monoclinic InGa4AlAs6 (Cm); DFT (PBE); volume 25.0 Å3/atom
trigonal Ge2As2Te5 (P-3m1), (0001) plane strained biaxially by -1.2%; DFT (LDA); E_strain 2.439 meV per atom; average of the two in-plane principal stresses (tension taken as positive) -1.251 GPa
trigonal NbSn2O6 (P-3m1); DFT (PBE); electronic density of states near the Fermi level (within about 0.2 eV) 0.332 states/eV per atom
rhombohedral CrMnTe2 (R3m); DFT (PBE); magnetic moment 2.25 Bohr magnetons per atom
Zr5TiN6 (C2/m); DFT (PBEsol); minimum distance from N to its nearest neighbors 2.201 angstrom; maximum first-shell bond length around nitrogen 2.325 angstrom
trigonal Zn2SSe (P3m1); PET-OMat-S (machine-learned potential); volume 21.9 Å3/atom
orthorhombic HfZrSi2O8 (Pmmm); DFT (PBE); lowest optical phonon frequency at Γ (imaginary shown as negative) -293.0 1/cm
orthorhombic Mn3Fe2Ni (Pmm2); MEAM (force field) (remark: without LO-TO splitting); highest phonon wavenumber at q = 0 (without LO–TO splitting) 235 1/cm
monoclinic CuBeN (P2_1/c); vdW-DF2; hole eff. mass (directional harmonic avg.) 1.317 m_0
monoclinic NiAgCu2 (P2/m); PET-OMat-S (machine-learned potential); E_f 0.14 eV per atom
AcN (P63mc); DFT (r2SCAN) (remark: without LO-TO splitting); highest phonon wavenumber at q = 0 (without LO–TO splitting) 391 1/cm
CrNiSe2 (P-3m1); DFT (PBE); volume 16.6 Å3/atom
tetragonal KScTi2O6 (P4/mmm); MACE-MPA-0 (machine-learned potential); volume 11.6 Å3/atom
AuCu3-type LaBi3; DFT (PBEsol); bulk modulus K 59 GPa
LaNiBN (P4/nmm), +3% biaxial strain in the (100) plane, other dimensions held; PET-MAD-S 1.6 (machine-learned potential); E_strain 21.97 meV per atom; average of the two in-plane principal stresses (tension taken as positive) 8.561 GPa
K4BePAs (R3m); HSE06@PBE; calculated smallest direct gap 1.619 eV
tetragonal Na4CdTl3 (P-4m2), (100) in-plane biaxial strain of -3%, no out-of-plane cell relaxation; PET-OMAD-S (machine-learned potential); E_strain 8.812 meV per atom; average of the two in-plane principal stresses (tension taken as positive) -2.054 GPa
tetragonal Zr4CAs4 (I4/mmm); DFT (PBE) (remark: doubtful: it includes the strain energy of another functional's geometry); E_f -0.41 eV per atom
W3MoO12 (P4/mmm), -3% uniaxial strain along [100]; PET-MAD-S 1.6 (machine-learned potential); volume 13.3 Å3/atom
monoclinic Ga6AsSb5 (Cm); DFT (r2SCAN); average nearest-neighbor distance at the 4-coordinate Ga site 2.624 angstrom
orthorhombic CsLuTi2O6 (Amm2); SevenNet-l3i5 (machine-learned potential); lowest optical phonon frequency at Γ (imaginary shown as negative) -41.98 1/cm
rhombohedral CoPdSi4 (R-3m), -3% uniaxial deformation along [0001], cell otherwise fixed; DFT (PBEsol) (remark: doubtful: the average over energy may be far from the value at the Fermi level itself, and can even change the other way); electronic density of states near the Fermi level (within about 0.4 eV) 0.209 states/eV per atom
cubic cadmium(II) selenide (Fm-3m); DFT (PBEsol); volume 22.4 Å3/atom [expt.: CdSe (P63mc): volume = 28.05 Å³/atom (diffraction)]
orthorhombic ZrMnNi2 (Amm2); AM05; magnetic moment 0.93 Bohr magnetons per atom